Formula; Space group; Case; experiment; Theory; Remark; Result
rhombohedral CIN; R3m, No. 160; pressurized to 2 GPa; -; DD-RSH-CAM; -; calculated minimum direct band gap 6.909 eV
trigonal ZrPt4S4Se6; P3m1, No. 156; -; -; r²SCAN+D3(BJ); doubtful: the gap is so narrow that the bands may be crossed or inverted; calculated minimum direct band gap 0.773 eV
rock salt YN; Fm-3m, No. 225; (111) in-plane biaxial strain of -1.5%; unstrained YN (Fm-3m): smallest direct gap 1.45 eV (powder, optical absorption edge); RS-DDH; -; calculated minimum direct band gap 1.175 eV
monoclinic YCuSnS3; P2_1/m, No. 11; -; -; DFT-PBEsol; -; calculated minimum direct band gap 1.477 eV
trigonal Rb3ClBr2; P-3m1, No. 164; constrained to the Cs3ClBr2 lattice; -; GW (G₀W₀@HSE06); -; calculated minimum direct band gap 7.193 eV
Ba6MoWO12; R-3; +2% biaxial strain in the (10-10) plane, other dimensions held; -; DFT-r2SCAN; -; calculated minimum direct band gap 2.884 eV
monoclinic Cd4Sn2S3Se3; Cm, No. 8; constrained to the Pb4Sn2S3Se3 lattice; -; DFT (LDA); doubtful: the cells may differ in a second way, such as a distortion that only some of them made, so their differences needn't come from the stated change; calculated minimum direct band gap 0.757 eV
orthorhombic CaAu2GeS2Se2; P2_12_12, No. 18; -; -; DFT-r2SCAN; -; calculated minimum direct band gap 1.466 eV
monoclinic CH7P7S4; Pc, No. 7; -; -; EV93; -; calculated minimum direct band gap 1.148 eV
CuAlTe2; I-42d; +3% biaxial strain in the (001) plane; unstrained CuAlTe2 (I-42d): band gap 2.06 eV; B3LYP; -; calculated minimum direct band gap 2.340 eV
orthorhombic MgCd3Se2Te2; Cmm2, No. 35; -; -; r²SCAN0; -; "calculated minimum direct band gap 2.628 eV; median optical transition energy 6.546 eV"
monoclinic V2S5; P2_1/m, No. 11; +1% strain applied along the [010] axis; -; HSE06+D3(BJ); doubtful; calculated minimum direct band gap 0.415 eV
orthorhombic C2H6Cl5SeTa; Cmc2_1, No. 36; (001) in-plane biaxial strain of -2%; -; HSE06+D3; -; "calculated minimum direct band gap 3.277 eV; direction-averaged hole mass m_h (harmonic mean) 4.498 mₑ"
Cd5PbS5Te; P3m1; -; -; DFT-HSE06; -; "calculated minimum direct band gap 0.930 eV; direction-averaged hole mass m_h (harmonic mean) 0.370 mₑ"
tetragonal Zn2SeTe; P-4m2, No. 115; -; ZnSe0.5Te0.5 (alloy, F-43m): band gap 2.12 eV; HSE06@PBE; -; calculated minimum direct band gap 1.877 eV
rhombohedral In7Te10; R32, No. 155; -; -; CAM-B3LYP; -; calculated minimum direct band gap 4.345 eV
Mg2Zn4Se4TeS; Cm; -; -; M06-SX; -; "calculated minimum direct band gap 2.722 eV; direction-averaged hole mass m_h (harmonic mean) 0.373 mₑ"
rhombohedral SrPdBr6; R-3, No. 148; -; -; MS0; -; calculated minimum direct band gap 1.466 eV
monoclinic K2Li2HfS4; C2/m, No. 12; -; -; GAM; -; calculated minimum direct band gap 1.718 eV
cubic CSe2; Pa-3, No. 205; pressurized to 1.5 GPa; -; r²SCAN+rVV10; -; calculated minimum direct band gap 2.441 eV
rhombohedral Ag6SO6; R-3, No. 148; -; -; GW (G₀W₀@r²SCAN); -; calculated minimum direct band gap 1.386 eV
hexagonal SiP2O7; P6_3/m, No. 176; -; -; DFT-r2SCAN; -; calculated minimum direct band gap 7.025 eV
triclinic C9H6AuClN3PS3; P-1, No. 2; pressurized to 6 GPa; -; rVV10; doubtful: the cell isn't fully relaxed; calculated minimum direct band gap 2.439 eV
monoclinic Zn4Sn2S3Se3; Cm, No. 8; -; -; DFT (LDA); -; calculated minimum direct band gap 1.255 eV